Computed values

delta′-NbN in P63/mmc | r2SCAN-L | V/N 10.7 A^3/atom; vs experiment: volume 10.55 Å³/atom (diffraction)
Si3C in Imm2 | vdW-DF3-opt2 | V/N 15.0 A^3/atom
Mg₂PbSiP₄ in I4̄ | PET-OMat-S (machine-learned potential) | V/N 24.0 A^3/atom
CaYCuSe₃ in Cmcm | PBEsol | V/N 22.3 A^3/atom
BaPtZnIn in Cm | PBEsol | V/N 25.8 A^3/atom
ScCu₄Ga in F4̄3m | PBEsol | V/N 13.4 A^3/atom
In₅GaAs₂Sb₄ in P3m1 | SG4 | V/N 31.4 A^3/atom
ordered In₀.₅Al₁.₅NAs in P3m1, biaxial ε∥ = +0.5%, (112̄0) plane | r²SCAN | V/N 17.6 A^3/atom
InGaSn2 in P4/mmm | PET-MAD-S 1.6 (machine-learned potential) | V/N 24.6 A^3/atom
L12 NbRh₃, biaxial ε∥ = +3%, (110) plane | PET-OMat-S (machine-learned potential) | V/N 15.5 A^3/atom; vs experiment: unstrained NbRh3 (Pm-3m): volume 14.43 Å³/atom (diffraction)
ordered Zn₀.₇₅Cd₀.₂₅S₀.₂₅Se₀.₅Te₀.₂₅ in P1, +1.6% [001] uniaxial strain | PET-MAD-S 1.6 (machine-learned potential) | V/N 24.8 A^3/atom
Cu₃GaS₄ in I4̄2m | HSE06 | V/N 18.2 A^3/atom
IrPdO₄ in Cmmm, biaxial ε∥ = +0.75%, (001) plane | r²SCAN | V/N 10.9 A^3/atom
TiSnPtS6 in R3, +2.4% biaxial strain in the (0001) plane | LDA | V/N 19.7 A^3/atom
MgBe₂SeS₂ in Cc, +2.4% [001] uniaxial strain | r²SCAN | V/N 18.1 A^3/atom
ordered Mg₀.₂₅Cd₀.₇₅Se₀.₇₅Te₀.₂₅ in P3m1 | PBEsol | V/N 29.1 A^3/atom